Computed values

## alpha-diarsenic tritelluride
r²SCAN+rVV10 results
cohesive energy: 2.73 eV atom⁻¹
experiment: cohesive energy 2.64 eV per atom (heats of formation)

## Tl2TeBr6 (P4/mnc)
hybrid DFT (HSE06) results
average volume per atom: 35.5 Å^3/atom
experiment: volume 33.10 Å³/atom (diffraction)

## LaTi2Al20 (Fd-3m)
PBE0 results
magnetic moment: 0.00 μ_B/atom

## V2GeC (P63/mmc)
r²SCAN+D3 results
average volume per atom: 11.5 Å^3/atom

## Cs2Cd3Te4 (Ibam)
SCAN results
calculated direct band gap: 2.04 eV
experiment: band gap 2.45 eV (direct)

## calcite-type gallium orthoborate, based on the r2SCAN crystal structure
QSGW results
calculated direct band gap: 8.68 eV

## KCu4AsS4 (P21)
r²SCAN+rVV10 results
calculated energy band gap: 1.36 eV

## HgCr2Se4 (Fd-3m)
revPBE+D3 results
remark: D3 may have made this false
longitudinal wave velocity vl: 3.94 km s⁻¹
transverse sound velocity vt: 1.78 km s⁻¹
θ_Debye: 212 K
experiment: Debye temperature 540 K (spinel, high temperature range)

## Sc3CrO6 (R-3)
B3LYP results
lattice parameter a: 8.821 angstrom
lattice parameter c: 10.293 angstrom
experiment: a = 8.82, c = 10.22 Å

## C15 HoPt2
OFR2 results
average volume per atom: 18.1 Å^3/atom
experiment: volume 18.19 Å³/atom (diffraction)

## iron(II) orthosilicate (Fe2SiO4) (Pnma)
r²SCAN0 results
site-resolved spin magnetic moment of Fe: 3.52 μ_B
experiment: ordered moment 4.4 μB (single crystal, for Fe, single-crystal neutron diffraction)

## tetragonal neodymium orthovanadate
rVV10 results
remark: without LO-TO splitting
ω_max(Γ): 859 cm^-1
experiment: highest zone-centre phonon 871.1 cm⁻¹ (Raman)

## CdCl2 (R-3m)
vdW-DF3-opt2 results
remark: without LO-TO splitting
ω_max(Γ): 224 cm^-1

## monoclinic bismuth sesquioxide, based on the r2SCAN crystal structure
HISS results
calculated direct band gap: 4.08 eV
experiment: Bi2O3 (β, tetragonal, P-421c): band gap 2.58 eV

## Bi7O5F11 (C2), based on the r2SCAN crystal structure
DD-r²SCANH with spin-orbit coupling results
calculated energy band gap: 5.79 eV
experiment: band gap 4.05 eV (UV-vis diffuse reflectance)

## cubic vacancy-ordered double perovskite rubidium hexaiodotellurate(IV)
optB86b-vdW results
average volume per atom: 43.0 Å^3/atom

## EuAuSb (P63/mmc)
PBE+D3 results
longitudinal wave velocity vl: 3.10 km s⁻¹
transverse sound velocity vt: 1.72 km s⁻¹
θ_Debye: 191 K

## marcasite-type iron diselenide
RPBE results
formation energy from the elements: -0.21 eV atom⁻¹
experiment: formation enthalpy -109 kJ/mol (give or take 0.052, at 298 K)

## BaCuTeF (P4/nmm)
vdW-DF3-opt2 results
average volume per atom: 22.5 Å^3/atom

## alpha-divanadium pentoxide, lattice parameters and atomic positions from r2SCAN+rVV10
B3LYP results
calculated energy band gap: 3.53 eV
experiment: band gap 2.3 eV

## orthorhombic LaScO3 (Pnma), on the r2SCAN structure
CAM-B3LYP results
calculated direct band gap: 9.08 eV
experiment: band gap 6.0 eV (onset of optical conductivity)

## Ba4Ga4SnSe12 (P-42_1c), lattice parameters and atomic positions from r2SCAN+rVV10
G0W0 and the Bethe-Salpeter equation, for the lowest exciton, which may be dark or indirect results
calculated opt. band gap: 2.69 eV
experiment: band gap 2.16 eV (tetragonal)

## scheelite-type sodium metaperiodate
RPBE results
average volume per atom: 16.9 Å^3/atom
experiment: volume 14.18 Å³/atom (diffraction)

## cubic potassium trifluorocobaltate(II)
B3LYP results
calculated direct band gap: 4.85 eV